Simulation summary

Calculations on Ba2TiTaO6 [Fm-3m, No. 225] (1.5 GPa) with HSE yield a theoretical bandgap energy of 0.00 eV.
With LDA, we obtain for MgHg2ZnTe4 [R3m, No. 160] a theoretical bandgap energy of 0.00 eV.
Calculations on Pu2Rh2In [P4/mbm, No. 127] (shear strain of +1.5% between the [110] and [001] directions) with HSE yield a theoretical bandgap energy of 0.00 eV.
Calculations on paraelectric LiNbO3 with r2SCANh yield a theoretical bandgap energy of 3.80 eV. In experiments on LiNbO3 (R3c), the band gap is 4.0 eV (approximate value).
With LDA (VWN), we obtain for 2H-MoTe2 (shear strain of +4.5% between the [11-20] and [0001] directions) a theoretical bandgap energy of 0.74 eV. Experimentally, unstrained MoTe2 (2H, P63/mmc) has a band gap of 0.88 eV (300 K, infrared measurement at ambient conditions).
With LDA, we obtain for Cs2GeBr4 [I4/mmm] a theoretical bandgap energy of 1.13 eV.
Calculations on Ta2VW3 [P4/mmm] with rev-vdW-DF2 yield a theoretical bandgap energy of 0.00 eV.
Calculations on TaNi6Cd [P4/mmm, No. 123] (biaxial ε∥ = -3%, (001) plane) with HSE yield a theoretical bandgap energy of 0.00 eV.
Calculations on TiTa5Ge3 [R3, No. 146] (ε_biax = +1.6% in the (0001) plane, all other strains zero) with HSE yield a theoretical bandgap energy of 0.00 eV.
With HSE, we obtain for TlAgPtF6 [P312, No. 149] a theoretical bandgap energy of 3.51 eV.
With HSE, we obtain for NiAgSn6 [P-3, No. 147] a theoretical bandgap energy of 0.00 eV.
With HSE06+D3(BJ), we obtain for BiS [C2/m, No. 12] a theoretical bandgap energy of 0.00 eV.
Calculations on ZnSe [P63/mmc, No. 194] with HSE (remark: doubtful) yield a theoretical bandgap energy of 0.67 eV. When ZnSe (cubic, F-43m) is measured, the band gap is 2.8 eV.
Calculations on LiVPtCd [F-43m, No. 216] with GGA-PBEsol yield a theoretical bandgap energy of 0.23 eV.
With GGA-PBEsol, we obtain for PuGa [I4/mmm, No. 139] (+2.25% [110] uniaxial strain) a theoretical bandgap energy of 0.00 eV.
Calculations on yavapaiite-type SrGeP2O8 [C2/m, No. 12] (ε_biax = +2.4% in the (001) plane, all other strains zero) with LDA yield a theoretical bandgap energy of 3.97 eV.
Calculations on alpha-AlH3 (15 GPa) with r²SCAN yield a theoretical bandgap energy of 3.72 eV. When AlH3 (R-3c) at ambient pressure is measured, the optical gap is 3.72 eV (powder, UV-vis diffuse reflectance absorption edge).
With r²SCAN, we obtain for a nanosheet of SnSe (biaxial strain ε∥ = +1.5%) (remark: doubtful: it relaxed to a cell whose proportions differ from the given one's by over 8%) a theoretical bandgap energy of 1.68 eV.
Calculations on Ta2Te9 [C2/c, No. 15] with rev-vdW-DF2 yield a theoretical bandgap energy of 0.00 eV.
With HSE, we obtain for Sr2LaFe3O9 [P-3m1] (-0.5% biaxial strain in the (0001) plane) a theoretical bandgap energy of 0.00 eV.
Calculations on VWSiC3 [P3m1, No. 156] with HSE yield a theoretical bandgap energy of 0.00 eV.
Calculations on Co3Ni4 [R3] (+1.5% shear strain between [1-100] and [0001]) with GGA-PBEsol yield a theoretical bandgap energy of 0.00 eV.
Calculations on BaSrHfS4 [Cmmm, No. 65] (ε_biax = +1% in the (001) plane, all other strains zero) with HSE yield a theoretical bandgap energy of 1.57 eV.
Calculations on baddeleyite (ZrO2) with HSE yield a theoretical bandgap energy of 5.30 eV. Experimentally, it has a band gap of 5.83 eV (monoclinic, direct).
Calculations on BaIrPb [P4/nmm, No. 129] with SCAN yield a theoretical bandgap energy of 0.00 eV.
Calculations on HfCr2N [Amm2] with PBEsol+DMFT yield a theoretical bandgap energy of 0.00 eV.
With HSE06+D3, we obtain for Al2TeS4 [C2/m] (+3% shear strain between [010] and [100]) a theoretical bandgap energy of 2.48 eV.
Calculations on InGaAs2 [P3m1, No. 156] (biaxial ε∥ = +0.8%, (10-10) plane) with rSCAN yield a theoretical bandgap energy of 0.00 eV. In experiments on Ga0.5In0.5As (alloy, F-43m), the band gap is 0.72 eV (polycrystal, 300 K, direct, n = 5e16 to 2.5e18 cm-3, photoconductivity).
Calculations on Pt3Sn [Fm-3m] with HSE yield a theoretical bandgap energy of 0.00 eV.
Calculations on Ti3Cu2Al [P4/mmm] with GGA-PBEsol yield a theoretical bandgap energy of 0.00 eV.
With LAK, we obtain for TiSnPtSe6 [P312, No. 149] (8 GPa) a theoretical bandgap energy of 0.00 eV.
Calculations on Cs2CdF4 [I4/mmm, No. 139] with HSE yield a theoretical bandgap energy of 6.08 eV.